With r2SCAN meta-GGA, we obtain for Be<sub>2</sub>OsScB<sub>2</sub> in Cmmm, #65 a formation energy from the elements of -0.36 eV atom⁻¹.
Calculations on Ni<sub>2</sub>YB<sub>2</sub> in I4/mmm, #139 with r2SCAN meta-GGA yield a formation energy from the elements of -0.48 eV atom⁻¹.
With DFT (PBE), we obtain for Al<sub>2</sub>BaTe<sub>4</sub> in Cccm, #66 a formation energy from the elements of -0.91 eV atom⁻¹.
Calculations on LuB<sub>2</sub>O<sub>4</sub>F in Amm2, #38 with r2SCAN meta-GGA yield a formation energy from the elements of -3.11 eV atom⁻¹.
Calculations on ordered Cs<sub>1.5</sub>Li<sub>1.5</sub>As in R-3m, #166 with r2SCAN meta-GGA yield a formation energy from the elements of -0.62 eV atom⁻¹.
Calculations on Mo<sub>2</sub>FeRbO<sub>8</sub> in P-3m1, #164 with r2SCAN+U yield a formation energy from the elements of -1.98 eV atom⁻¹.
With r2SCAN meta-GGA, we obtain for Sr2Ag2In in P4/mbm a formation energy from the elements of -0.34 eV atom⁻¹.
With r2SCAN meta-GGA, we obtain for Mg3ZrCu2 in P4/nmm a formation energy from the elements of -0.07 eV atom⁻¹.
Calculations on Ba<sub>3</sub>SiO in Pm-3m, #221 with r2SCAN+rVV10 yield a formation energy from the elements of -1.41 eV atom⁻¹.
With DFT (PBE), we obtain for Al<sub>3</sub>Ni<sub>2</sub>Y in P6/mmm, #191 a formation energy from the elements of -0.64 eV atom⁻¹.
Calculations on BaFeF5 in Cm with r2SCAN meta-GGA yield a formation energy from the elements of -3.27 eV atom⁻¹.
With r2SCAN+rVV10, we obtain for Tl<sub>3</sub>Ag<sub>3</sub>P<sub>2</sub> in R-3m, #166 a formation energy from the elements of 0.09 eV atom⁻¹.
When MoTe2 (P21/m) is measured, the formation enthalpy is -0.2902 eV/atom (powder, 298.15 K, quoted from O'Hare and Hope). With r2SCAN+D4, we obtain for orthorhombic MoTe<sub>2</sub> a formation energy from the elements of -0.30 eV atom⁻¹.
Calculations on Li2FeI4 in P-42m with r2SCAN+rVV10 yield a formation energy from the elements of -0.88 eV atom⁻¹.
With DFT (PBE), we obtain for CuLa<sub>4</sub>LiO<sub>8</sub> in Cmmm, #65 a formation energy from the elements of -2.74 eV atom⁻¹.
With r2SCAN meta-GGA, we obtain for Co<sub>2</sub>Fe<sub>2</sub>B<sub>3</sub>P in P2<sub>1</sub>/m, #11 a formation energy from the elements of -0.23 eV atom⁻¹.
Calculations on TiCrO<sub>3</sub> in R3c, #161 with r2SCAN meta-GGA yield a formation energy from the elements of -2.78 eV atom⁻¹.
Calculations on SnMnAg<sub>2</sub>Te<sub>4</sub> in I-42m, #121 with r2SCAN meta-GGA yield a formation energy from the elements of -0.27 eV atom⁻¹.
With r2SCAN meta-GGA, we obtain for Ni<sub>9</sub>H in I4/mmm, #139 a formation energy from the elements of 0.02 eV atom⁻¹.
Calculations on In<sub>8</sub>OsGd<sub>2</sub> in P4/mmm, #123 with r2SCAN meta-GGA yield a formation energy from the elements of -0.38 eV atom⁻¹.
With HSE06 hybrid DFT, we obtain for TaAgRb<sub>2</sub>S<sub>4</sub> in Fddd, #70 a formation energy from the elements of -1.17 eV atom⁻¹.
With r2SCAN meta-GGA, we obtain for K3Cu3AlF12 in R-3m a formation energy from the elements of -2.67 eV atom⁻¹.
Calculations on SnRa<sub>2</sub>O<sub>4</sub> in I4/mmm, #139 with r2SCANh yield a formation energy from the elements of -2.49 eV atom⁻¹.
With rev-vdW-DF2, we obtain for AuAgBr<sub>2</sub>Cl<sub>2</sub> in P2<sub>1</sub>/c, #14 a formation energy from the elements of -0.31 eV atom⁻¹.
With r2SCAN+rVV10, we obtain for Li3TaS4 in P-43m a formation energy from the elements of -1.29 eV atom⁻¹.
Calculations on In<sub>3</sub>KS<sub>4</sub> in R-3m, #166 with r2SCAN+rVV10 yield a formation energy from the elements of -0.88 eV atom⁻¹.
With r2SCAN meta-GGA, we obtain for Hf<sub>4</sub>MgS<sub>5</sub> in P6<sub>3</sub>/mmc, #194 a formation energy from the elements of -1.62 eV atom⁻¹.
With r2SCAN+U, we obtain for V<sub>4</sub>O<sub>10</sub>H in Aem2, #39 a formation energy from the elements of -2.17 eV atom⁻¹.
Calculations on Cs<sub>4</sub>BSe<sub>2</sub>I<sub>3</sub> in P2/m, #10 with r2SCAN meta-GGA yield a formation energy from the elements of -1.35 eV atom⁻¹.
With r2SCAN meta-GGA, we obtain for ordered Hg<sub>0.5</sub>Cd<sub>0.5</sub>Al<sub>2</sub>O<sub>4</sub> in F-43m, #216 a formation energy from the elements of -2.54 eV atom⁻¹.
Calculations on Ga<sub>3</sub>MnLa in I4mm, #107 with r2SCAN meta-GGA yield a formation energy from the elements of -0.49 eV atom⁻¹.
Calculations on CsUO2(PO4) in P4/nmm with DFT (PBE) yield a formation energy from the elements of -2.71 eV atom⁻¹.